DFT results

- ZrCuSiAs [P4/nmm]: PET-OMat-S (machine-learned potential) volume per atom 16.3 Å3/atom
- NiAs-type titanium monosulfide, Pb dopant on a Ti site, 1 of 18 replaced: DFT-PBEsol DOS within ~0.4 eV of E$_F$ 0.698 states/eV per atom
- stishovite (SiO2) [P42/mnm], Al substituting for Si, 1 in 16: DFT-PBE energy of substitution 0.69 eV
- CoNiGe$_2$ [#31], (010) surface, 21.3 Å thick layer: DFT (r2SCAN) DOS within ~0.2 eV of E$_F$ 0.504 states/eV per atom
- Pb$_2$SiGeO$_8$ [#6]: AM05 conduction-band effective mass 0.77 m_0
- Sr$_2$FeO$_4$, (001)-oriented film, ≈12-Å-thick layer with the outermost Sr substituted by Mg, indices in the ordered crystal's lattice basis: DFT-PBE DOS within ~0.2 eV of E$_F$ 0.179 states/eV per atom, maximum local spin moment 2.609 μ_B
- zincblende magnesium telluride, (110) surface, 9.2 Å thick layer: HSE06@PBE calculated minimum direct energy gap 3.302 eV; vs measured: bulk MgTe (F-43m): band gap = 3.5 eV (quoted in the Experimental column of Table 1)
- Ti$_3$VO$_8$ [#12]: DFT-PBEsol mean nearest-neighbour (NN) distance of titanium for a coordination number of 6 1.953 Å
- Ge$_2$Sb$_4$SeTe$_7$ [#8], 2D sheet, thickness 1 layer: r2SCAN+rVV10 cleavage energy 0.32 J/m²
- In$_3$P$_2$Sb [#44], (010) surface, 12.9 Å thick layer: PET-OMat-S (machine-learned potential) surface formation energy 0.56 J/m²
- SiGe$_5$N$_8$ [#6], neutral N vacancy defect (site 5 of 8), vs. pure elements, 28 atoms/cell: PBE+D3 (remark: doubtful: it includes the strain energy of another functional's geometry) ΔE$_f$ 2.29 eV
- Zr$_3$NbMo$_2$N$_6$ [#8]: DFT (r2SCAN) DOS within ~0.4 eV of E$_F$ 0.231 states/eV per atom